Task: estimate the HSE06+D3 result for tetragonal bismuth trioxide [P4/nmm].
Answer: calculated band gap 1.03 eV
As measured, Bi2O3 (P21/c) has a band gap of 2.8 eV (approximate).

Task: estimate the r2SCAN+D4 result for a (0001)-oriented trigonal Hf2GeTe2 surface [P-3c1].
Answer: work function 5.11 eV

Task: estimate the DFT (r2SCAN) result for MgTa36Si17C18 [P-6m2].
Answer: density 12.12 g/cm³, energy above competing phases 88 meV/atom, cohesive energy 7.56 eV/atom and states at Fermi level 0.28 per eV per atom

Task: estimate the DFT (r2SCAN) result for hexagonal ScNi3Cu2 [P63mc].
Answer: calculated band gap 0.00 eV

Task: estimate the the study of doping limits (r2SCAN, against HSE06's band edges) result for trigonal InGeO3 [P-31m].
Answer: n-type doping limit below the conduction-band bottom -0.87 eV and p-type doping limit above the valence-band top 1.48 eV

Task: estimate the hybrid DFT (HSE06) result for rhombohedral UB6O12 [R-3].
Answer: calculated least direct gap 3.80 eV and calculated band gap with spin-orbit coupling 3.60 eV

Q: What does r2SCAN+rVV10 give for orthorhombic VGaGe [Fdd2]?
A: The bulk modulus is 112 GPa.

Q: What does r2SCAN+rVV10 give for tetragonal CaSnTe2 [I41/amd]?
A: The density is 5.33 g/cm³, the energy above competing phases is 23 meV/atom and the cohesive energy is 3.73 eV/atom.

Task: estimate the the study of adsorption in HSE06+D4 (starting from r2SCAN's structures) result for the (100) surface of NiSn3 [Cmce].
Answer: adsorption energy of H by HSE06+D4 0.24 eV

Q: What does r2SCAN+U give for a (110)-oriented tetragonal Ge2MoO6 surface [P42/mnm]?
A: The ionization potential is 6.24 eV.

Task: estimate the r2SCAN+D4 result for tetragonal Ti3SeS [P4/nmm].
Answer: volume 17.6 Å³ per atom

Q: What does r2SCAN+rVV10 give for rhombohedral Sc16O15 [R-3m]?
A: The elongation of the equilibrium shape is 1, the flatness of the equilibrium shape is 1, the mean surface energy of the equilibrium shape is 1.44 J/m², the formation energy of a 5 nm particle is -2.968 eV per atom and the sphericity of the equilibrium shape is 0.95.

Task: estimate the r2SCAN+rVV10 result for Hg2In8SnSe3S13 [R3m].
Answer: calculated band gap 0.65 eV

Task: estimate the hybrid DFT (HSE06) result for monoclinic LaZr3N5 [C2/m].
Answer: calculated band gap 0.51 eV

Q: What does DFT (r2SCAN) give for Pb2Al6SnSi6O24 [P3]?
A: The net magnetic moment is 0.00 μB per atom.

Q: What does r2SCANh give for rhombohedral CdGa24PbAs26 [R3]?
A: The net magnetic moment is 0.00 μB per atom.

Q: What does a learned potential, on slabs that it relaxed and DFT didn't give for monoclinic V28O43 [P2]?
A: The mean surface energy of the equilibrium shape, from slabs that a learned potential relaxed and DFT didn't is 0.89 J/m², the share of the equilibrium shape on its main form of face, from slabs that a learned potential relaxed and DFT didn't is 62 %, the flatness of the equilibrium shape, from slabs that a learned potential relaxed and DFT didn't is 2.99, the elongation of the equilibrium shape, from slabs that a learned potential relaxed and DFT didn't is 1.03 and the sphericity of the equilibrium shape, from slabs that a learned potential relaxed and DFT didn't is 0.72.

Task: estimate the DFT (r2SCAN) result for monoclinic HfZrI8 [C2].
Answer: density 4.86 g/cm³, energy above competing phases 1 meV/atom and cohesive energy 3.28 eV/atom

Task: estimate the DFT (r2SCAN) result for a (131)-oriented monoclinic Al2W3N6 surface [Cm].
Answer: surface energy 1.66 J/m²

Q: What does DFT (r2SCAN) give for trigonal magnesium dibromide [P-31m]?
A: The density is 3.93 g/cm³, the energy above competing phases is 69 meV/atom and the cohesive energy is 3.10 eV/atom.
Experiment gives MgBr2 (P-3m1) a density of 3720 kg/m³ (298 K) and a cohesive energy of 222.9 kcal/mol.

Q: What does GW (G₀W₀@r2SCAN) give for triclinic BiHf4Zr3O16 [P1] (start: r²SCAN)?
A: The calculated band gap is 2.17 eV.

Task: estimate the DFT (r2SCAN) result for cubic copper(I) arsenide [Pm-3m].
Answer: volume 12.7 Å³ per atom
Measurements on Cu3As (P-3c1) find a volume of 13.48 Å³/atom (diffraction).

Task: estimate the DFT (r2SCAN) result for YGaN [P4/nmm].
Answer: calculated band gap 0.00 eV

Task: estimate the DFT (r2SCAN) result for a (1-10)-oriented triclinic Hf2Ta4Rh7Sb7 surface [P1] (remark: may be polar).
Answer: surface energy 1.70 J/m²